Mg3Fe9Ti4O24 (P1) by r2SCAN+U → ρ 4.66 g cm⁻³, E_compound − E_competing phases 45 meV atom⁻¹
rhombohedral cesium lithium zinc chloride (Cs2Li5Zn2Cl11) (R3) by DFT (r2SCAN) → formation energy -1.89 eV atom⁻¹
TlCuHg2Te4 (I-42m) by DFT (r2SCAN) → ρ 7.33 g cm⁻³, E_compound − E_competing phases 12 meV atom⁻¹, atomization energy per atom 2.18 eV atom⁻¹, N(EF) 0.027 per eV per atom
trigonal calcium cadmium arsenide (CaCd2As2) (P-3m1) by HSEsol → net spin moment 0.00 μB per atom
trigonal sodium copper aluminum oxide (NaCuAl2O4) (P-3m1) by DFT (r2SCAN) → volume per atom 9.7 Å³/atom
cubic ordered TlBr0.25Cl0.75 (Im-3m) by r2SCAN+rVV10 → net spin moment 0.00 μB per atom
hexagonal lanthanum iridium silicide (LaIr3Si2) (P6/mmm) by DFT-PBE → formation energy -0.93 eV atom⁻¹
hexagonal NaBa2Ca3 intermetallic (P6_3/mmc) by DFT (r2SCAN) → volume per atom 51.7 Å³/atom
monoclinic CrNiRh intermetallic (P2_1/m) by DFT (r2SCAN) → maximum atomic magnetic moment μ_max 2.86 μB, magnetisation μ0M 0.00 T, absolute DOS spin polarization at EF 0.0 %, energy gain of the FM state over the most stable alternative spin configuration -290 meV per magnetic atom
rhombohedral potassium manganese vanadium oxide (KMnVO4) (R3c) by r2SCAN+U → ρ 2.83 g cm⁻³
Lu2Hf4O11 (C2/m) by DFT (r2SCAN) → volume per atom 11.8 Å³/atom
SbF3 (P63) by hybrid DFT (HSE06) → calculated smallest direct band-gap energy Eg,dir 6.36 eV
rhombohedral potassium copper fluoride (KCuF6) (R-3) by DFT (r2SCAN) → ρ 3.36 g cm⁻³, E_compound − E_competing phases 43 meV atom⁻¹, atomization energy per atom 2.88 eV atom⁻¹
Na3H2(BH4) (Cc) by DFT (r2SCAN) → ρ 1.12 g cm⁻³, atomization energy per atom 2.66 eV atom⁻¹
tetragonal rubidium cadmium chloride (RbCdCl3) (P4/mmm) by r2SCAN+rVV10 → volume per atom 26.5 Å³/atom; vs observed: RbCdCl3 (Pnma): volume = 26.90 Å³/atom (diffraction)
γ-Be2(BO3)F by DFT (r2SCAN) → formation energy -3.01 eV atom⁻¹